First-principles data

Within HSE06@PBE, an atomically thin sheet of Bi3 Sb1 Se6 is found to have a calculated band-gap energy of 1.20 eV. Mn1 O4 V1 (Cmmm) was studied in GGA-PBE, where its lattice constant a equals 6.354 Å, its b equals 6.437 Å, its unit-cell edge length c equals 2.862 Å, its mass density equals 4.820 g cm⁻³, its average nearest-neighbor distance equals 1.908 Å and its minimum distance from V to its nearest neighbors equals 1.912 Å. Within PBE+U, CaFe2B2O6 (I4/mcm) is found to have a cell volume per atom of 12.5 A^3/atom. Within GGA-PBEsol, Na2 Nb1 O6 Ta1 (P4/mmm) (-4.5% [100] uniaxial strain, lateral dimensions fixed) (remark: doubtful) is found to have a hole effective mass (harmonic mean over directions) of 1.587 m_e. La2Au4GaSb (R-3m) (+2.4% biaxial strain in the (10-10) plane, other dimensions held) was studied in GGA-PBEsol (remark: doubtful), where its DOS within ~0.2 eV of EF equals 0.426 states/eV per atom. Within LDA, MoP (P-6m2) is found to have an E_f of -0.75 eV/atom. Within GGA-PBEsol, LiCaN (Pnma) is found to have a calculated Eg (direct) of 1.488 eV. BaSnHf2O6 (P4/mmm) was studied in GGA-PBE, where its electron effective mass m* equals 0.62 m_e. B12 C2 Ge1 (Cm) ([001] axis strained uniaxially by +2.4%) was studied in GGA-PBEsol (remark: doubtful), where its hole effective mass (harmonic mean over directions) equals 0.660 m_e. Hg2 Pb2 S3 Se1 (R3m) was studied in r2SCAN+rVV10, where its hole effective mass (harmonic mean over directions) equals 0.628 m_e. Within r²SCAN, WC-type MoN is found to have a wavenumber of the lowest-lying optical phonon at the Brillouin zone centre (negative if imaginary) of 497.7 cm-1. O2 Sn1 (R32) was studied in PET-OMat-S (machine-learned potential), where its cell volume per atom equals 26.6 A^3/atom. In the lab, O2 Sn1 (P42/mnm) shows a volume of 11.92 Å³/atom (diffraction). Co1 Ir1 (Pm) was studied in PET-OMat-S (machine-learned potential) (remark: without LO-TO splitting), where its highest phonon wavenumber at q = 0 (without LO–TO splitting) equals 256 cm-1. Within HSE06, hexagonal WSi2 (P6222) is found to have a calculated Eg (direct) of 1.141 eV. Within optB88-vdW, Pt1 S2 Se2 Sn1 (P2/m) is found to have an E_f of -0.45 eV/atom. O4 Si1 Zr1 (I-4m2) ((001) in-plane biaxial strain of -3.6%, no out-of-plane cell relaxation) was studied in rigid-ion Morse (force field) (remark: doubtful: it relaxed to a cell whose proportions differ from the given one's by over 8%), where its ΔE vs. the undeformed cell equals 59.00 meV per atom and its half-trace of the in-plane stress tensor (compression negative) equals -24.75 GPa. β-Si₃N₄ (+4.5% shear, axes [0001] and [11-20]) was studied in GFN1-xTB (tight binding), where its ΔE vs. the undeformed cell equals 5.118 meV per atom and its τ equals 3.213 GPa. Within GGA-PBE, FeB-type TiSi (Pnma) (-1.2% uniaxial strain along [010]) is found to have a cell volume per atom of 14.8 A^3/atom. Within GGA-PBEsol, LiMg2Mn3O8 (R3m) is found to have a cell volume per atom of 9.8 A^3/atom. HfSi2N4 (Pm) (on the lattice of GeSi2N4) was studied in HSE06@PBE, where its calculated Eg (direct) equals 3.412 eV. In1 O6 Sc1 Y2 (R3) was studied in HSEsol, where its calculated band-gap energy equals 5.40 eV. TaCo3 (R-3m) (at 5 GPa) was studied in GGA-PBEsol, where its DOS within ~0.4 eV of EF equals 1.050 states/eV per atom. Within PW91, Ag1 Li1 P2 S6 (C2) (-1% equibiaxial strain in (010)) is found to have a calculated Eg (direct) of 1.537 eV. Hg1 Pb1 Te2 (R-3m) was studied in PET-MAD-S 1.6 (machine-learned potential), where its wavenumber of the lowest-lying optical phonon at the Brillouin zone centre (negative if imaginary) equals 35.15 cm-1. HfZrSiO6 (P3m1) was studied in SevenNet-0 (machine-learned potential), where its wavenumber of the lowest-lying optical phonon at the Brillouin zone centre (negative if imaginary) equals -427.1 cm-1. Within r2SCAN+rVV10, Nb1 Se2 (P6₃/mmc) is found to have an E_f of -0.97 eV/atom. Ba2 N2 Zn1 (I4/mmm) was studied in GGA-PBEsol, where its mass density equals 5.516 g cm⁻³, its average nearest-neighbor distance equals 2.143 Å, its lattice constant a equals 4.149 Å, its unit-cell edge length c equals 12.87 Å and its mean distance d_avg of the 5 nearest atoms from the Ba site equals 2.876 Å. As measured, it has a = 4.152, c = 13.055 Å (diffraction). Within PET-MAD-S 1.6 (machine-learned potential), Ga2AlSbAs2 (Cm) (+1% biaxial strain in the (001) plane) is found to have a ΔE vs. the undeformed cell of 1.567 meV per atom and a half-trace of the in-plane stress tensor (compression negative) of 1.044 GPa. simple cubic Sb was studied in PET-OMAD-S (machine-learned potential), where its cell volume per atom equals 28.7 A^3/atom. Measurements on Sb (Pm-3m) find a volume of 31.55 Å³/atom (diffraction). Within LDA, In1 O3 Sc1 (P6₃/mmc) (same cell size and shape as InGaO₃) is found to have an electron effective mass m* of 0.33 m_e. Within r²SCAN, 4H-SiC (P6₃mc) ((0001) in-plane biaxial strain of +1.5%, no out-of-plane cell relaxation) is found to have a calculated band-gap energy of 2.62 eV. As measured, unstrained SiC (4H, P63mc) has a band gap of 3.26 eV (300 K). stishovite (SiO₂) (P4₂/mnm) was studied in GGA-PBE (remark: doubtful: it includes the strain energy of another functional's geometry), where its E_f equals -2.60 eV/atom. In the lab, it shows a formation enthalpy of -874.4 kJ/mol (stishovite, 298 K).